First-principles data

InHf [P4/nmm] | DFT-r2SCAN | V/N 22.6 Å³ per atom
MgO [Fm-3m], +0.75% uniaxial strain parallel to [111] | DFT-r2SCAN | V/N 9.3 Å³ per atom; vs experiment: unstrained MgO (Fm-3m): volume 9.34 Å³/atom (diffraction)
SrTiPd2Al [I-4m2] | DFT-PBEsol | V/N 20.0 Å³ per atom
Y2HfN3 [P-3m1] | DFT-r2SCAN | V/N 13.4 Å³ per atom